niccolite (NiAs), (0001) plane strained biaxially by -2% by PBEsol -> density of states within about 0.2 eV of the Fermi energy 0.505 states/eV per atom, strain-induced change in total energy 9.018 meV/atom, half-trace of the in-plane stress tensor (compression negative) -5.204 GPa
trigonal Hf3Nb3C4 (hafnium niobium carbide) (space group P3m1, trigonal), pressurized to 5 GPa by LDA (VWN) -> theoretical band-gap energy 0.00 eV
trigonal Mg2Cd3Zn3O8 (magnesium cadmium zinc oxide) (space group P3m1, trigonal), +2.4% biaxial (11-20) strain at constant perpendicular cell length by PBEsol -> average nearest-neighbor distance ⟨d_NN⟩ 2.034 Å, smallest first-neighbour distance of cadmium 2.176 Å, longest Cd bond length in the first coordination shell 2.249 Å
SnGe6Si (space group Cm), +3% biaxial strain in the (001) plane by GFN1-xTB (tight binding) -> V/N 25.7 Å^3/atom
trigonal Pd2AlSi2 (palladium aluminum silicide) (space group P-3m1, trigonal) by MACE-MPA-0 (machine-learned potential) -> formation energy per atom -0.42 eV/atom
GeSi3 (space group R3m), -0.75% biaxial strain in the (0001) plane by Tersoff (force field) (remark: without LO-TO splitting) -> highest optical phonon frequency at Γ 527 cm⁻¹ [measured: Si0.75Ge0.25 (diamond-type random alloy, Fd-3m): highest zone-centre phonon 502 cm⁻¹ (film, 300 K, Raman scattering)]
monoclinic Zn2SiGeN4 (space group Pc, monoclinic) by LDA -> electron band mass 0.27 m0
ZrSiS (space group P4/nmm) by PBEsol -> bulk modulus B_0 141 GPa [measured: bulk modulus 141 GPa (tetragonal PbFCl-type, high-pressure synchrotron XRD)]
monoclinic HfW2VO8 (hafnium tungsten vanadium oxide) (space group P2/m, monoclinic) by PBEsol -> density of states within about 0.4 eV of the Fermi energy 0.420 states/eV per atom, spin polarization around the Fermi energy 55.64 %, highest spin moment of any atom 1.680 μB
rhombohedral Ni-Fe compound Ni3Fe (space group R-3m, rhombohedral), (0001) plane strained biaxially by +3% by LAK -> density of states within about 0.2 eV of the Fermi energy 0.914 states/eV per atom, ⟨v_F⟩ 3.637 10⁵ m/s, spin polarization around the Fermi energy -72.32 %, highest spin moment of any atom 2.965 μB [measured: unstrained Ni3Fe (Cu3Au type (L1_2), Pm-3m): ordered moment 2.97 μB (for Fe, 298 K, neutron diffraction and magnetization)]
orthorhombic Ga3Al3P5As (space group Pmm2, orthorhombic) by r2SCAN (remark: doubtful: it includes the strain energy of another functional's geometry) -> formation energy per atom -0.61 eV/atom
GaAlP2 (space group F-43m) by GFN1-xTB (tight binding) -> energy per atom referenced to the P-4m2 atomic arrangement 3.881 meV/atom